DFT results

Compound & Space group & Case & Functional & Remark & Result & observed \\
\hline
Ta$_2$MnPd$_9$ & P4/mmm & - & GGA-PBEsol & - & magnetization M 0.42 μ_B/atom & - \\
Hf$_2$Si & Pnma & - & GGA-PBEsol & - & E$_{form}$ -0.64 eV per atom & Hf2Si (I4/mcm): formation enthalpy = -190 kJ/mol (298 K) \\
PtS$_2$ & R-3m & - & r2SCAN+D3(BJ) & - & average volume per atom 21.9 Å³/atom & PtS2 (P-3m1): volume = 18.26 Å³/atom (diffraction) \\
ScPtNiCu & Pmmm & - & GGA-PBEsol & - & length of lattice vector a 3.672 Å; b lattice parameter 3.825 Å; unit cell dimension c 3.907 Å; ρ$_{calc}$ 10.96 g/cm3; average distance from each atom to its closest neighbor 2.651 Å & - \\
Ca6Cr2O & Fm-3m & - & HISS & not the ground state & magnetization M 1.14 μ_B/atom & - \\
L12 CrPt$_3$ & Pm-3m & - & r²SCAN & - & θ$_D$ from the mean sound velocity 310.5 K & - \\
Ca$_3$SeO$_6$ & R-3 & - & GGA-PBEsol & - & θ$_D$ from the mean sound velocity 543.1 K & - \\
GaN & Fmm2 & - & rVV10 & doubtful & b lattice parameter 6.362 Å & - \\
Ba$_2$CdS$_3$ & P-3m1 & - & SevenNet-0 (machine-learned potential) & - & softest optical mode frequency at q = 0 (negative if unstable) 24.06 cm⁻¹ & - \\
OsCl$_4$ & Cmmm & -1% biaxial strain parallel to (001) & PET-OMat-S+D3(BJ) (machine-learned potential) & - & E(ε) − E(0) 0.654 meV atom⁻¹; half-trace of the in-plane stress tensor (compression negative) -0.467 GPa & - \\
PdAs$_2$O$_6$ & P-31m & (10-10) biaxial strain, ε$_∥$ = +1%, ε$_⊥$ = 0 & PET-MAD-S 1.6 (machine-learned potential) & - & E(ε) − E(0) 2.195 meV atom⁻¹; half-trace of the in-plane stress tensor (compression negative) 3.304 GPa & - \\
Cs$_2$Cu$_2$HfSe$_4$ & C222 & - & PET-OMat-S (machine-learned potential) & - & bulk modulus K 27 GPa & - \\